Task: estimate the r2SCAN+rVV10 result for Nb2SiTe4 (No. 2).
Answer: calculated bandgap energy 0.18 eV
Experimentally, Nb2SiTe4 (monoclinic layered, P21/c) has a band gap of 0.3 eV (single crystal, 77 K, ARPES).

Task: estimate the HSE result for LiMnTiO4 (No. 15).
Answer: calculated bandgap energy 2.78 eV

Task: estimate the r2SCAN+U result for NbV3O8 (No. 8) (remark: without LO-TO splitting).
Answer: highest Γ-point phonon frequency 899 cm-1

Q: What does r2SCANh give for AgCuHgGeTe4 (I-4)?
A: The calculated lowest direct bandgap is 0.27 eV, the density is 6.56 g cm⁻³ and the formation energy with respect to competing phases is 4 meV atom⁻¹.

Q: What does r2SCAN+rVV10 give for germanium(IV) selenide (GeSe2) (No. 164)?
A: The formation energy from the elements is -0.17 eV/atom.
In the lab, GeSe2 (phase not stated) shows a formation enthalpy of -93.2 kJ/mol (single crystal, 298.15 K, mean of two discrepant calorimetric methods, uncertainty 12 kJ/mol, fluorine combustion).

Q: What does r²SCAN give for orthorhombic gadolinium indate?
A: The minimum optical phonon frequency at q = 0 is 51 cm-1.

Task: estimate the r²SCAN result for W3Mo4 (No. 139).
Answer: calculated bandgap energy 0.00 eV

Task: estimate the r²SCAN result for FeCo4 (I4/m).
Answer: bulk modulus B 202 GPa

Q: What does GGA-PBEsol give for ZrMnSi2 (No. 71)?
A: The shear modulus μ is 122 GPa and the E-modulus is 297 GPa.

Q: What does r²SCAN give for Fe2NiB (321) (No. 82)?
A: The γ_surf is 2.51 J/m².

Task: estimate the r²SCAN result for KGaTe (No. 74).
Answer: formation energy from the elements -0.71 eV/atom

Q: What does r²SCAN give for MgZnSi2P4 (No. 82)?
A: The calculated dE_g/d ln V is 2.52 eV, the hydrostatic pressure coefficient of E_g is -29.2 meV per GPa and the calculated hydrostatic deformation potential of the lowest direct gap (dE_g^dir/dlnV) is 2.52 eV.

Q: What does r2SCAN+rVV10 give for Sc3AsTe3 (Pm-3m)?
A: The bulk modulus B is 68 GPa.

Q: What does r2SCAN, of the electrons alone, at long wavelengths give for LaYO2(O2) (No. 8)?
A: The birefringence Δn is 0.107 and the optical index n is 2.009.

Q: What does r2SCAN+U give for Nd3FeO6 (No. 36)?
A: The bulk modulus B is 136 GPa.

Task: estimate the r²SCAN result for FeSi-type ruthenium monosilicide (210) (No. 198).
Answer: γ_surf 2.46 J/m²

Task: estimate the r2SCAN+rVV10 result for RbCd4As3 (No. 166).
Answer: formation energy from the elements -0.33 eV/atom

Task: estimate the r²SCAN result for ScMg2Zn (No. 139).
Answer: formation energy from the elements -0.19 eV/atom

Task: estimate the HSE result for GeAsN3 (P21).
Answer: mean atomic volume 13.3 Å^3/atom

Q: What does r²SCAN give for LaIr2Ge2 (P4/nmm)?
A: The formation energy from the elements is -0.87 eV/atom.

Q: What does r²SCAN give for cubic calcium metagermanate perovskite?
A: The density is 5.13 g cm⁻³, the formation energy with respect to competing phases is 113 meV atom⁻¹ and the cohesive energy (E_coh) is 5.32 eV/atom.
When CaGeO3 (perovskite, Pnma) is measured, the density is 5.17 g/cm³.

Task: estimate the perturbation theory (r2SCAN) result for Ga4GeSb2Te (No. 121) (temperature: 600, bands: hse06, carriers: electrons, doping: 19).
Answer: ε_∞ used in AMSET 14.5

Task: estimate the r2SCAN with the gap of HSE06, with independent particles result for perovskite potassium tantalum oxide.
Answer: film extinction coefficient at 365 nm 0.00 and index of refraction of the film at 365 nm 2.34

Q: What does r²SCAN give for K2CdO2 (100) (No. 60)?
A: The IP is 2.99 eV.

Task: estimate the derived from AMSET without the carriers' screening of phonons (r2SCAN's bands fitted to HSE06's, with spin-orbit coupling), and from the phonons' Boltzmann equation (r2SCAN+rVV10) result for ZnInAsSe (No. 160).
Answer: figure of merit zT at 600 K and optimal hole doping, with κ_l scaled from its 300 K value 0.121

Task: estimate the r²SCAN result for TaCo4Ga3 (No. 139).
Answer: mean atomic volume 12.3 Å^3/atom

Task: estimate the r²SCAN result for Sc4GeTe3 (I4/mmm).
Answer: density 5.38 g cm⁻³, formation energy with respect to competing phases 49 meV atom⁻¹, cohesive energy (E_coh) 4.58 eV/atom and density of states at the Fermi level 0.48 per eV per atom

Task: estimate the r2SCAN+rVV10 result for Sc2GeTe4 (110) (No. 122) (remark: perhaps lowered by a distortion).
Answer: γ_surf 0.45 J/m²

Task: estimate the r²SCAN result for the (110) face of spodumene (LiAlSi2O6).
Answer: γ_surf 0.95 J/m²

Q: What does r²SCAN give for spinel Lu2MnSe4?
A: The net magnetization is 0.00 Bohr magnetons per atom.

Task: estimate the optB86b-vdW result for InAsSe (Pnma).
Answer: density 5.58 g cm⁻³ and formation energy with respect to competing phases 37 meV atom⁻¹

Task: estimate the r²SCAN result for CaGeTe2 (No. 6).
Answer: density 4.89 g cm⁻³, formation energy with respect to competing phases 46 meV atom⁻¹ and cohesive energy (E_coh) 3.58 eV/atom